compound & symmetry & system & observed & functional & remark & result \\
\hline
YI3 & P-31m & on the lattice of BiI3 & - & PBE+D3(BJ) & - & εs 7.4 \\
In2Ga3Al3N8 & Pm, monoclinic & (001) in-plane biaxial strain of -2% & - & r²SCAN & - & maximum first-shell bond length around aluminum 1.916 angstrom; relative change in the (001) interplanar spacing 1.047 % \\
ZrNiGe2 & Pmc21, orthorhombic & - & - & PET-OMat-S (machine-learned potential) & - & atomic volume 16.7 Å³ per atom \\
hexagonal boron nitride & - & (0001) in-plane biaxial strain of -2.25% & - & non-SCC DFTB+LJ (tight binding) & - & electron effective mass m* 0.53 m_e \\
C40 chromium disilicide & - & (0001) in-plane biaxial strain of -2.25% & - & LDA & - & energy relative to the unstrained structure 17.77 meV per atom; half-trace of the in-plane stress tensor (compression negative) -11.81 GPa \\
Ge3Si5C4 & Pm & -1.2% biaxial strain in the (100) plane & - & r²SCAN & - & density of electronic states g(E) within roughly 0.4 eV on either side of the Fermi level 0.164 states/eV per atom; half-trace of the in-plane stress tensor (compression negative) -2.733 GPa \\
CoPt2Ni & Pmmm, orthorhombic & (001) in-plane biaxial strain of -4.5% & - & SevenNet-l3i5 (machine-learned potential) & - & atomic volume 12.9 Å³ per atom \\
CdC6 & P6/mmm, hexagonal & - & - & PBE & without LO-TO splitting & highest Γ-point phonon frequency 1493 1/cm \\
InGaN2 & P3m1, trigonal & - & In0.5Ga0.5N (alloy, wurtzite, P63mc): band gap 1.75 eV (film, 295 K, optical absorption) & LAK & - & theoretical direct gap Eg,dir 0.765 eV \\
LiFeHfO4 & I-4m2, tetragonal & - & - & SevenNet-0 (machine-learned potential) & - & incompressibility 132 GPa \\
Fe2PtPdNi8 & P2/m, monoclinic & - & - & LDA & doubtful: it includes the strain energy of another functional's geometry & ΔEf 0.00 eV atom⁻¹ \\
TaNb2VO10 & P-4, tetragonal & - & - & PBEsol & doubtful & hole effective mass mh* harmonically averaged over directions 1.834 m_e \\
GeSi2O6 & C222, orthorhombic & uniaxial [001] strain of +1% & - & PBE & - & theoretical band gap 4.46 eV \\
LiFeN & P63mc, hexagonal & uniaxial [0001] strain of +0.75% & - & PBEsol & - & average transverse strain -0.059 % \\
K2ZnSiH8 & P3m1, trigonal & - & - & optB88-vdW & doubtful: it includes the strain energy of another functional's geometry & ΔEf -0.06 eV atom⁻¹ \\
monoclinic InGaO3 & C2/m, monoclinic & (001) in-plane biaxial strain of -0.8% & unstrained InGaO3 (β-Ga2O3 type, C2/m): band gap 3.3 eV (approximate) & PBEsol & - & theoretical direct gap Eg,dir 1.746 eV \\
InSb & P4/mmm & - & InSb (F-43m): volume 33.98 Å³/atom (diffraction) & PBEsol & - & atomic volume 26.5 Å³ per atom \\
Y2AuO4 & I4/mmm & - & - & WC & - & elastic modulus C44 0.66 GPa \\
Au3CuSn4 & P2/m & - & - & PBEsol & - & a-axis length 5.439 angstrom; cell length b 4.308 angstrom; c 7.354 angstrom; D_calc 10.88 g/cm^3; average nearest-neighbor distance 2.730 angstrom; ∠(a, c) of the conventional cell 90.51 degrees \\
Ta4VCN4 & Cm, monoclinic & uniaxial [001] strain of +1.5% & - & PET-MAD-S 1.6 (machine-learned potential) & - & atomic volume 10.6 Å³ per atom \\
InBP2 & P-4m2, tetragonal & - & - & PBE & - & D_calc 4.309 g/cm^3; average nearest-neighbor distance 2.188 angstrom; a-axis length 3.593 angstrom; c 5.599 angstrom; ⟨d⟩ from the B site to its 4 NNs 2.083 angstrom \\
Hg2ZnS2Se & I-4m2 & - & - & Stillinger-Weber (force field) & - & incompressibility 67 GPa \\
Cr2OSI2 & Pmm2, orthorhombic & - & - & r2SCAN+rVV10 & - & atomic volume 23.2 Å³ per atom \\
HfSSe & - & isolated sheet, +2.4% in-plane biaxial strain & - & HSE06@PBE & - & theoretical direct gap Eg,dir 2.682 eV \\
HfZrGe2O8 & I-4, tetragonal & (001) in-plane biaxial strain of +1.5% & - & PBEsol & doubtful & hole effective mass mh* harmonically averaged over directions 1.198 m_e \\
RbAgF3 & Pm-3m & started as I4/mcm & - & LDA & - & ΔEf -2.04 eV atom⁻¹ \\
TlHg3 & Pm-3m, cubic & - & - & r2SCAN+rVV10 & - & theoretical band gap 0.00 eV \\
ZrTi2 & P6/mmm & +0.5% biaxial strain in the (0001) plane & - & r²SCAN & - & density of electronic states g(E) within roughly 0.2 eV on either side of the Fermi level 0.944 states/eV per atom; ⟨vF⟩ 2.445 10⁵ m/s; energy relative to the unstrained structure 0.471 meV per atom; half-trace of the in-plane stress tensor (compression negative) 1.118 GPa \\
W7Re & P-4m2, tetragonal & - & - & PBE & - & atomic volume 16.1 Å³ per atom \\
Y2Sc3In2N7 & R3m & -1% biaxial strain in the (0001) plane & - & PET-OMat-S+D3(BJ) (machine-learned potential) & - & energy relative to the unstrained structure 3.184 meV per atom; half-trace of the in-plane stress tensor (compression negative) -4.129 GPa \\
Na2CO3 & C2/m & -0.75% biaxial strain in the (001) plane & - & PBEsol & doubtful & hole effective mass mh* harmonically averaged over directions 2.801 m_e \\
MnNi2GaSn & Pnma & - & - & PBE & - & a-axis length 6.827 angstrom; cell length b 5.272 angstrom; c 8.287 angstrom \\